First-principles data

Crystal; Symmetry; System; expt.; Theory; Remark; Result
NbRh; Pmma; -; -; DFT-r2SCAN; -; "density 10.38 g/cm³; energy above competing phases 6 meV/atom; cohesive energy 6.36 eV/atom; states at Fermi level 0.83 per eV per atom"
rhombohedral HIrO2; R-3m; -; -; DFT-r2SCAN; -; bulk modulus 235 GPa
monoclinic O6Sb2W; P2_1/c; -; O6Sb2W (P-1): highest zone-centre phonon 884 cm⁻¹ (nanostructure, 295 K, Raman); DFT-r2SCAN; without LO-TO splitting; top optical phonon 984 cm⁻¹
rhombohedral Ir2O9Sr3; R-3c; -; -; DFT-r2SCAN; -; energy of formation -1.86 eV per atom
orthorhombic Cd5HgLi12S12; Cmm2; -; -; DFT-HSE06; -; calculated band gap 2.79 eV
HfTe; P4/nmm; scheme: MBD-FI, parts: layers; -; HSE06+MBD-FI (on r2SCAN+rVV10's structures); -; exfoliation energy in HSE06+MBD-FI 42.6 meV/Å²
monoclinic AgSe5Ta35Te5; P2; -; -; r2SCAN+rVV10; -; volume 19.9 Å³ per atom
rhombohedral RbScTe2; R-3m; -; -; r2SCAN+rVV10; -; calculated least direct gap 1.52 eV
orthorhombic AgAl3Au2Ti3; Cmcm; -; -; DFT-r2SCAN; -; volume 17.0 Å³ per atom
tetragonal AlCuK2P2; P-4m2; -; -; r2SCAN+rVV10; -; "density 3.02 g/cm³; energy above competing phases 47 meV/atom; cohesive energy 3.35 eV/atom"
orthorhombic GeHfSi; Cmcm; -; -; DFT-r2SCAN; -; bulk modulus 127 GPa
Ni6GeSi2; P-62m; (10-11) surface, no spin; -; DFT-r2SCAN; -; surface energy 1.78 J/m²
orthorhombic CaGe2O5; -; N on the O site (NO); -; the study of a defect (r2SCAN, against HSE06's band edges); -; defect's formation energy in mid-gap, under the growth that favours it 2.40 eV
orthorhombic BGaTa; Cmcm; -; -; DFT-r2SCAN; -; bulk modulus 202 GPa
rhombohedral Be4CdTe5; R3m; -; -; r2SCAN+rVV10; -; volume 24.6 Å³ per atom
orthorhombic Cu3Si; Pmmn; -; -; DFT-r2SCAN; -; net moment 0.00 μB per atom